r2SCAN meta-GGA predicts that the Hf<sub>4</sub>RhIn(110) surface in P4/mmm (6.8 Å thin film) has an electronic density of states near the Fermi level (within about 0.2 eV) of 0.806 states/eV per atom.
r2SCAN meta-GGA predicts that the (10-11) surface of La2Pd6Zn in P-3m1 (7.6 Å film) has an electronic density of states near the Fermi level (within about 0.2 eV) of 0.293 states/eV per atom.
PET-OMat-S (machine-learned potential) predicts that Sr2AuN in R3m has a lowest zone-center optical phonon frequency (negative if imaginary) of 59.69 cm^-1.
DFT (PBEsol) gives TeSe<sub>5</sub> in C2 an enthalpy of formation of -0.01 eV atom⁻¹.
DFT (PBEsol) gives Ge replacing Al (Ge<sub>Al</sub>) (next to 6 Ag and 4 Al) in YAg<sub>7</sub>Al<sub>5</sub> in C2 (sublattice concentration 1/10) an electronic density of states near the Fermi level (within about 0.4 eV) of 0.303 states/eV per atom.
r2SCAN meta-GGA predicts that a slab model of the (100) surface of SrZn<sub>2</sub>As<sub>2</sub> (~8 Å thick, indexed on the ordered crystal's axes, outermost As replaced by Sb) has a work function Φ of 3.69 eV.
HSEsol gives the LiBaP(11-20) surface in P6<sub>3</sub>/mmc (4.5 Å thin film) a calculated bandgap of 0.71 eV.
r2SCAN meta-GGA gives ferroelectric orthorhombic hafnia a volume of 11.1 Å^3/atom. As measured, HfO2 (P21/c) has a volume of 11.53 Å³/atom (diffraction).
HSE06 hybrid DFT predicts that GdNiAl in P-62m (remark: doubtful: it includes the strain energy of another functional's geometry) has an enthalpy of formation of -0.55 eV atom⁻¹.
HISS gives the neutral Sn vacancy (V<sub>Sn</sub>) (next to 1 Ni, 4 Pd and 4 Sn) in Pd<sub>3</sub>NiSn<sub>6</sub> in P2<sub>1</sub>/c (supercell of 40 atoms) an electronic density of states near the Fermi level (within about 0.4 eV) of 0.334 states/eV per atom.
N12-SX predicts that the rocksalt radium oxide(110) surface (22.1 Å thin film) (remark: doubtful: the result may have an error that comes from the set-up or the analysis) has a calculated bandgap of 1.68 eV.
HSE06+D3(BJ) predicts that a free-standing 2D crystal of TaNbAgS<sub>4</sub> in P3m1 (number of layers: 1) has an electronic density of states near the Fermi level (within about 0.2 eV) of 0.286 states/eV per atom.